{"formula": "ordered PtSe1.5Te0.5", "sg": "Pm", "case": "Br_Te, 1 of 4 replaced", "xc": "r2SCAN+D3(BJ)", "unit cell dimension a [Å]": 5.253, "unit-cell edge length b [Å]": 3.793, "unit cell dimension c [Å]": 6.584, "average bond length at the dopant site (3 nearest neighbors) [Å]": 2.671, "change in average atomic volume [%]": 0.323}
{"formula": "BaSrCa2Cu2N2", "sg": "Amm2", "xc": "PET-OMat-S (machine-learned potential)", "E_form [eV atom⁻¹]": -0.43}
{"formula": "Fe5As", "sg": "Cmmm", "xc": "HSE", "near-Fermi-level density of states (DOS, window half-width ≈ 0.2 eV) [states/eV per atom]": 0.353, "spin polarization near EF [%]": -37.42, "max. atomic spin moment ms [Bohr magnetons]": 2.963}
{"formula": "Sr3Pt4Ge2", "sg": "C2/m", "case": "La substituting for Sr (12-fold site), 1 in 9", "xc": "HSE", "near-Fermi-level density of states (DOS, window half-width ≈ 0.4 eV) [states/eV per atom]": 0.332}
{"formula": "Pt3PdS8", "sg": "R-3m", "case": "two-dimensional structure, thickness 1 layer", "xc": "rev-vdW-DF2", "EA [eV]": 5.28}
{"formula": "Mg3Hf2", "sg": "R-3m", "case": "(11-20) face, film 7.9 angstroms in thickness", "xc": "MS0", "E_vac − EF [eV]": 3.42}
{"formula": "TaMoCo5Pt", "sg": "P1", "xc": "r²SCAN", "total magnetic moment per atom [Bohr magnetons per atom]": 0.49}
{"formula": "dititanium trisulfide (Ti2S3)", "sg": "R-3", "case": "Co_Ti (site 2 of 3), 1 of 12 replaced", "xc": "r²SCAN", "near-Fermi-level density of states (DOS, window half-width ≈ 0.4 eV) [states/eV per atom]": 0.524, "spin polarization near EF [%]": -6.52, "max. atomic spin moment ms [Bohr magnetons]": 1.916}
{"formula": "NbW3Mo6", "sg": "P2_1/m", "case": "(010) face, film 4.4 angstroms in thickness", "xc": "r²SCAN", "E_vac − EF [eV]": 4.47}
{"formula": "1T-ZrTe2", "sg": "P-3m1", "case": "Sc substituting for Zr, 1 in 9", "xc": "r2SCAN+D3(BJ)", "near-Fermi-level density of states (DOS, window half-width ≈ 0.4 eV) [states/eV per atom]": 0.213}
{"formula": "CoSeBr", "sg": "Pmmn", "case": "two-dimensional structure, thickness 1 layer", "xc": "TASK", "E_vac − EF [eV]": 6.04}
{"formula": "Y3PtZn2", "sg": "P-3m1", "case": "H_i (q = 0), 36-atom simulation cell, with respect to the elemental phases", "xc": "r²SCAN", "formation energy [eV]": -0.16}
{"formula": "Fr3HBrF", "sg": "C2/m", "xc": "GGA-PBEsol", "volume [A^3/atom]": 37.1}
{"formula": "ordered InTe0.5S0.5", "sg": "R3m", "xc": "rVV10", "volume [A^3/atom]": 32.3}
{"formula": "SrAgAl2Si", "sg": "Imm2", "xc": "HISS+SOC", "near-Fermi-level density of states (DOS, window half-width ≈ 0.2 eV) [states/eV per atom]": 0.187}
{"formula": "In3PAsSb", "sg": "P-4m2", "case": "Ge_In (next to 2 As and 2 P), 1 of 12 replaced", "xc": "r²SCAN", "remark": "doubtful", "substitutional energy [eV]": 1.34}
{"formula": "RbKN4", "sg": "C2/m", "xc": "r²SCAN", "E_form [eV atom⁻¹]": -0.19}
{"formula": "Au2Ag7", "sg": "P-62m", "case": "(10-10) face, film 13.7 angstroms in thickness", "xc": "PET-OMat-S (machine-learned potential)", "surface energy γ [J/m²]": 0.71}
{"formula": "Sc4Au3Ge", "sg": "R-3m", "xc": "GGA-PBEsol", "volume [A^3/atom]": 18.8}
{"formula": "CsCl-type CoGa", "case": "Hg_Ga, 1 of 16 replaced", "xc": "r²SCAN", "near-Fermi-level density of states (DOS, window half-width ≈ 0.4 eV) [states/eV per atom]": 0.557}
{"formula": "BaHfAu2Ga2", "sg": "P-6m2", "xc": "PET-OMAD-S (machine-learned potential)", "K0 [GPa]": 76}
{"formula": "dimagnesium silicate (Mg2SiO4)", "sg": "Fd-3m", "case": "Ge_Mg, 1 of 8 replaced", "xc": "HSE", "calculated widest DOS gap near the Fermi level EF [eV]": 3.045, "calculated energy separation between the highest filled and lowest empty states [eV]": 3.045, "measured": "undoped Mg2SiO4 (forsterite, Pnma): band gap = 8.7 eV (300 K, normal-incidence specular reflectance)"}
{"formula": "AgAsS", "sg": "Pnma", "case": "V_S (q = 0), 48-site supercell", "xc": "SOGGA11-X", "calculated widest DOS gap near the Fermi level EF [eV]": 2.807, "calculated energy separation between the highest filled and lowest empty states [eV]": 2.807}
{"formula": "Ta2Pd9Zn", "sg": "P4/mmm", "xc": "HSE", "remark": "doubtful", "near-Fermi-level density of states (DOS, window half-width ≈ 0.4 eV) [states/eV per atom]": 0.312}
{"formula": "CaIn2Bi", "sg": "P4/mmm", "case": "In_Ca (q = 0), 32-atom simulation cell, with respect to the elemental phases", "xc": "r2SCAN+SOC", "remark": "doubtful: it includes the strain energy of another functional's geometry", "formation energy [eV]": 2.17}
{"formula": "La3SnSb2", "sg": "Immm", "case": "(100) face, film 9.0 angstroms in thickness", "xc": "DFT-LDA", "remark": "doubtful: it includes the strain energy of another functional's geometry", "surface energy γ [J/m²]": 1.05}
{"formula": "Y2V2O7", "sg": "C2/m", "xc": "r2SCAN+D3(BJ)", "total magnetic moment per atom [Bohr magnetons per atom]": 0.18}
{"formula": "B2 VRu", "case": "Cr_V, 1 of 16 replaced", "xc": "r²SCAN", "unit cell dimension a [Å]": 2.997, "average bond length at the dopant site (8 nearest neighbors) [Å]": 2.658, "change in average atomic volume [%]": 1.031}
{"formula": "Hg6SeSTe4", "sg": "Cm", "xc": "r²SCAN", "volume [A^3/atom]": 32.9}
{"formula": "orthorhombic strontium tin oxide", "sg": "Pnma", "case": "(001) face, film 8.6 angstroms in thickness", "xc": "GGA-PBEsol", "ionisation energy [eV]": 5.97, "measured": "SrSnO3 (Pnma): ionisation energy = 8.024 eV (film, 11 nm, in situ UPS)"}
{"formula": "Ti3Fe2Pd", "case": "(110) film, about 8 Å thick (on the ordered crystal's own axes), with Mn for the outermost Fe", "xc": "HSE", "E_vac − EF [eV]": 4.53}
{"formula": "Pd3ZnIn2", "sg": "P4/mmm", "case": "(101) face, film 12.0 angstroms in thickness", "xc": "SevenNet-l3i5 (machine-learned potential)", "surface energy γ [J/m²]": 1.07}